TiVCSi (R3m), on the lattice of ZrVCSi by r2SCAN → electronic density of states near the Fermi level (within about 0.2 eV) 0.890 states/eV per atom, average v_F 2.695 10⁵ m/s
SnSi2O6 (C2), -0.8% biaxial strain in the (001) plane by PBEsol → electron effective mass m* 0.56 m_e
MoCr3Si4 (R3) by PBEsol → average volume per atom 12.4 Å³/atom
Al3BP2As2 (Pmm2) by MACE-MPA-0 (machine-learned potential) → average volume per atom 19.7 Å³/atom
Ge3SiO8 (Cmmm) by PBE → E_f -1.85 eV atom⁻¹
InGa5PAs5 (Cm), -1.5% biaxial strain in the (010) plane by PBE (remark: doubtful: the gap is so narrow that the bands may be inverted) → harmonic average of the effective mass of holes over crystal directions 0.068 m_e
Bi2O3 (Fd-3m), +0.5% biaxial strain in the (111) plane by PET-OMAD-S+D3(BJ) (machine-learned potential) → average volume per atom 16.6 Å³/atom [experimental value: unstrained Bi2O3 (P-421c): volume 16.88 Å³/atom (diffraction)]
rock-salt NaF (Fm-3m), -1% uniaxial strain along [110] by PBE → strain energy 0.460 meV/atom, uniaxial stress (+ tensile, − compressive) -0.717 GPa
WMoN2Br2 (P-6m2) by r2SCAN → electronic density of states near the Fermi level (within about 0.2 eV) 0.734 states/eV per atom
Tl2SrGeI6 (P4/mmm), at 1.5 GPa by PBE → lattice parameter along the a axis 6.037 Å, unit-cell edge length c 12.06 Å, volumetric mass density 5.028 g cm⁻³, mean distance to the closest neighbouring atom 3.160 Å, average of the 12 shortest interatomic distances from the Tl site 4.277 Å
Ga3AlP4 (Amm2), at 6 GPa by rSCAN → average volume per atom 19.4 Å³/atom
GeSnO2 (P21/m), at 9 GPa by PBE+D3(BJ) → average volume per atom 13.7 Å³/atom
CsCrP2Se7 (C2), at 1.5 GPa by HSEsol → largest atomic spin magnetic moment 3.077 μ_B
CoNi7Si4 (P-3m1) by PBE → volumetric mass density 7.347 g cm⁻³, mean distance to the closest neighbouring atom 2.334 Å, lattice parameter along the a axis 3.903 Å, unit-cell edge length c 9.973 Å, average of the 14 shortest interatomic distances from the Co site 2.558 Å
TaWSe4, freestanding sheet, on the lattice of TaWS4 by r2SCAN → work function 5.46 eV
SnPbGe3SiN8 (Pm) by PBE → volumetric mass density 5.922 g cm⁻³, mean distance to the closest neighbouring atom 1.865 Å, lattice parameter along the a axis 8.151 Å, cell parameter along the b axis 3.201 Å, unit-cell edge length c 8.285 Å, β (conventional cell) 117.5 deg
SnSi3O8 (P3) by RPBE → calculated minimum direct energy gap 3.458 eV
HfZrO4 (hafnium zirconate) (P-4m2), -1.6% biaxial strain in the (001) plane by PBEsol → ε_zz (z normal to the (001) plane) 0.749 %
HfZr2O6 (Immm), at 16 GPa by HSE06@PBE → calculated minimum direct energy gap 5.769 eV
WMo3 (P2/m) by EAM (force field) → B_0 289 GPa
Mn3WP2As2 (Pm) by r2SCAN → net magnetization 0.84 Bohr magnetons per atom
HfMoP2 (Imm2) by PBE → lattice parameter along the a axis 3.261 Å, cell parameter along the b axis 3.423 Å, unit-cell edge length c 11.58 Å, volumetric mass density 8.647 g cm⁻³, mean distance to the closest neighbouring atom 2.507 Å, d_min(Hf–first shell) 2.587 Å
Ca2OsH6 (Fm-3m), -1% biaxial strain in the (110) plane by HSE06 → calculated minimum direct energy gap 4.082 eV
SrPbTi2O6 (Imm2) by PBE → average volume per atom 12.6 Å³/atom